We ran TM on a (100)-oriented surface of lead hafnium ruthenium oxide (Pb2HfRuO6) (space group I4/m) (11.3 Å film) (remark: doubtful: it includes the strain energy of another functional's geometry) and found that its surface energy σ is 1.37 J/m².
When a neutral Hf interstitial in Hf5Zn (space group P4/mmm) (24-atom cell) is calculated with r²SCAN, the density of electronic states g(E) within roughly 0.4 eV on either side of the Fermi level is 1.036 states/eV per atom.
When yttrium scandium niobium carbide (YScNb3C4) (space group Cm) is calculated with GGA-PBEsol, the density of electronic states g(E) within roughly 0.4 eV on either side of the Fermi level is 0.349 states/eV per atom and the mixing enthalpy with respect to C2/m Sc2Nb3C4 and C2/m Y2Nb3C4 is 10.90 meV per atom.
We ran HISS on a (010)-oriented surface of lead tin selenide (Pb2SnSe3) (space group Cmmm) (9.1 Å film) and found that its theoretical smallest valence-to-conduction band gap at the same k-point is 0.844 eV. Measurements on Pb2SnSe3 (alloy, Fm-3m) find a band gap of 0.1 eV (film, doped, 2 K, infrared Landau-level magneto-spectroscopy).
When a (110)-oriented surface of hafnium sulfide (HfS) (space group I41md) (17.9 Å film) is calculated with GGA-PBEsol, the surface energy σ is 1.85 J/m².
When Ta4C2SbAs (space group P-6m2) is calculated with HSE, the density of electronic states g(E) within roughly 0.2 eV on either side of the Fermi level is 0.368 states/eV per atom.
We ran HSE12 on a (001)-oriented surface of Ge5Si (space group P21) (11.8 Å film, hydrogen-capped) and found that its theoretical smallest valence-to-conduction band gap at the same k-point is 1.830 eV.
We ran AM05 on bismuth tin oxide (Bi2SnO5) (space group Cmc21) and found that its hole effective mass mh* harmonically averaged over directions is 2.745 m₀.
When a (101) thin film of ordered Ta2Ge0.5Si0.5 (about 8 Å thick, with Ti for the outermost Ge) is calculated with r²SCAN, the theoretical electronic band gap is 0.00 eV.
We ran vdW-DF-cx on a (0001)-oriented surface of Ag-Cu compound Ag2Cu5 (space group R-3m) (14.8 Å film) (remark: doubtful) and found that its work function φ is 4.60 eV.
When the (110) surface of NpCl4 (space group I41/amd) (11.6 Å film) is calculated with GGA-PBEsol, the average nearest-neighbor distance is 2.574 Å, the z_max − z_min of the slab's atomic positions is 11.66 Å and the shortest interatomic distance is 2.451 Å.
We ran r²SCAN on a neutral V_{In} center in Al3InP3As (space group R3m) (32-atom cell) (remark: doubtful: the moment doesn't fit the electron count, so bands are partly filled on this k-mesh) and found that its total magnetic moment per cell is 0.778 μ_B and its largest local spin magnetic moment μ_spin is 0.443 μ_B.